Computed values

Within DFT-PBEsol, Ga3P2As (space group P3m1) is found to have a volume of 20.9 Å³ per atom.
ordered Ta0.75Nb0.25S2 (space group P-3m1, trigonal) was studied in rVV10, where its volume equals 20.0 Å³ per atom.
Within PBE+U, Ba2ZrTiO6 (space group P4/mmm, tetragonal) is found to have a volume of 14.3 Å³ per atom.
TiIrSi2 (space group Pmn21, orthorhombic) was studied in PET-OMat-S (machine-learned potential), where its volume equals 14.2 Å³ per atom.
Na2TaNbO6 (space group Fm-3m, cubic) was studied in DFT-PBE, where its volume equals 12.6 Å³ per atom.
Within CHGNet 0.3.0+D3(BJ) (machine-learned potential), HfZrO4 (space group Pmmn) is found to have a volume of 11.2 Å³ per atom.
Experimentally, PbTe (Fm-3m) has a volume of 33.60 Å³/atom (diffraction). rocksalt lead(II) telluride (space group Fm-3m, cubic) was studied in DFT-PBE, where its volume equals 35.4 Å³ per atom.
Within PET-MAD-S 1.6 (machine-learned potential), AlGaAsSb (space group Pm) is found to have a volume of 26.0 Å³ per atom.
Within Stillinger-Weber (force field), ordered Cd0.5Zn0.5S (space group P3m1, trigonal) is found to have a volume of 22.2 Å³ per atom.
Within MACE-MPA-0 (machine-learned potential), Sn2SiGeO8 (space group Pm) is found to have a volume of 10.7 Å³ per atom.
TaMo3N4 (space group P-3m1, trigonal) was studied in PET-OMAD-S (machine-learned potential), where its volume equals 10.0 Å³ per atom.
CoNiP2 (space group Pmma) was studied in DFT-PBE, where its volume equals 12.3 Å³ per atom.
When BN (F-43m) is measured, the volume is 5.91 Å³/atom (diffraction). Within DFT (r2SCAN), wurtzite boron nitride is found to have a volume of 5.9 Å³ per atom.
CdSnS2 (space group R3m) was studied in PET-OMat-S+D3(BJ) (machine-learned potential), where its volume equals 27.4 Å³ per atom.
Within PET-OMat-S (machine-learned potential), ordered W0.5Mo0.5C (space group P-3m1, trigonal) is found to have a volume of 10.6 Å³ per atom.
CoNi2Si6 (space group I4/mmm, tetragonal) was studied in MACE-MPA-0 (machine-learned potential), where its volume equals 13.3 Å³ per atom.